ordered ZnS0.25Te0.75 in Pmm2, No. 25 / PBE0 / computed energy gap: 2.62 eV
ordered HTa0.5Nb0.5O3 in R3, No. 146 / HSE06@PBE / computed energy gap: 4.26 eV
Th2InH4 in I4/mcm, No. 140 / r2SCAN+SOC / computed energy gap: 0.00 eV
Na3ClI2 in P-3m1, No. 164, -1.5% equibiaxial strain in (0001) / PBE+D3 / computed energy gap: 3.37 eV
beta-bismuth(I) iodide / HSE06 / computed energy gap: 1.03 eV; vs observed: band gap = 0.12 eV (at 316 K, by angle-resolved photoemission, on a single crystal)
HgZnSSe in P3m1, -1% biaxial strain in the (11-20) plane / rVV10 (remark: doubtful: so small a gap may close between the k-points) / computed energy gap: 0.03 eV
ordered MnZr0.5Ti0.5O3 in R3, No. 146, (0001) biaxial strain, ε_∥ = +3.6%, ε_⊥ = 0 / HSE06 (remark: not the ground state) / computed energy gap: 2.65 eV
HfGeO4 in P-421m / r²SCAN / computed energy gap: 3.26 eV
orthorhombic zinc silicon nitride in Pna2_1, No. 33 / HSE06@PBE / computed energy gap: 4.87 eV
WPCl, sheet / HSE06 / computed energy gap: 1.59 eV
RbBiF4 in R-3m / r²SCAN / computed energy gap: 5.22 eV
Zn4SSeTe2 in P-42m / HSE06 / computed energy gap: 1.95 eV
wurtzite boron monophosphide in P6_3mc, No. 186, -0.5% equibiaxial strain in (0001) / PBE0 / computed energy gap: 2.42 eV; vs observed: unstrained BP (F-43m): band gap = 2.1 eV (indirect)
alpha-gallium orthophosphate in P3_121, No. 152, -1% equibiaxial strain in (0001) / HSE06@PBE / computed energy gap: 6.35 eV; vs observed: unstrained GaPO4 (P3121): band gap = 7.1 eV
K2SnBr6 (potassium hexabromostannate(IV)) in P4/mnc, No. 128 / HSE06@PBE / computed energy gap: 2.64 eV
Hf2Ta3Nb2C7 in I4mm, -2% biaxial strain in the (001) plane / PBEsol / computed energy gap: 0.00 eV
GaTe (gallium(II) telluride), 2D sheet / HSE06 / computed energy gap: 2.05 eV
HfSnO4 in R-3m, No. 166, pressure: 8 GPa / r²SCAN / computed energy gap: 3.27 eV
TaNb2AsO10 in Pm, at 4 GPa / HSE06@PBE / computed energy gap: 1.91 eV
GaAlO3 in Cm, No. 8, +1.5% equibiaxial strain in (001) / rSCAN / computed energy gap: 3.71 eV; vs observed: GaAlO3 (alloy, R-3c): band gap = 6.45 eV (film, XPS energy-loss onset)
CdAs2 (cadmium diarsenide) in I4_122, No. 98 / HSE06@PBE / computed energy gap: 0.80 eV; vs observed: band gap = 1.0 eV (tetragonal)
TiO2 (titania) in P4_2/nmc, No. 137, using the ZrO2 cell parameters / PBEsol / computed energy gap: 1.66 eV; vs observed: unstrained TiO2 (anatase, I41/amd): band gap = 3.2 eV (bulk)
AlCl3 (aluminum trichloride) in R-3c, No. 167 / GLLB-SC / computed energy gap: 5.93 eV
Ge5SiN8 in I-4 / LDA / computed energy gap: 2.19 eV